1. monoclinic TlLa$_5$Se$_3$S in Cm, monoclinic: BLYP electronic density of states near the Fermi level (within about 0.4 eV) 0.554 states/eV per atom
2. InTeS2 in R-3m: PBEsol a-axis length 3.770 Å, c-axis length 24.28 Å, D$_{calc}$ 5.108 g/cm3, ⟨d$_{NN}$⟩ 2.609 Å, closest atom–atom distance 2.609 Å
3. monoclinic Zn$_4$CdSe$_2$Te$_3$ in Cm, monoclinic, Te-site Bi (Bi$_{Te}$) (next to 3 Cd and 1 Zn), substitution level 1/9: r2SCAN+rVV10 (remark: doubtful: the moment doesn't fit the electron count, so bands are partly filled on this k-mesh) total magnetization of the cell 0.556 Bohr magnetons, max. atomic spin moment m$_s$ 0.122 Bohr magnetons
4. monoclinic CuSe$_2$Cl in P2$_1$/c, monoclinic: r2SCAN+D3(BJ) a-axis length 7.676 Å, lattice constant b 4.812 Å, c-axis length 11.32 Å, D$_{calc}$ 4.578 g/cm3, ⟨d$_{NN}$⟩ 2.289 Å, lattice parameter β (conventional cell) 116.9 degrees; vs experimental value: a = 7.683, b = 4.625 Å (X-ray diffraction, on the paper's own axes)
5. Rb₂KInF₆ in I4/m: PBE0 theoretical largest energy gap near the Fermi level 8.333 eV, theoretical highest occupied to lowest unoccupied eigenvalue gap 8.333 eV
6. tetragonal Al$_5$NiRu$_4$ in P4/mmm, tetragonal, Ni-site Cu (Cu$_{Ni}$), substitution level 1/4: r2SCAN energy of substitution 0.59 eV
7. In3Al2N4As in R3m, (11-20) surface, 3.5 Å film: r2SCAN E$_{surf}$ 0.82 J/m²
8. monoclinic Hf$_5$S$_8$Se$_2$ in C2/m, monoclinic: rVV10 (remark: doubtful) m$_e$* 0.61 m0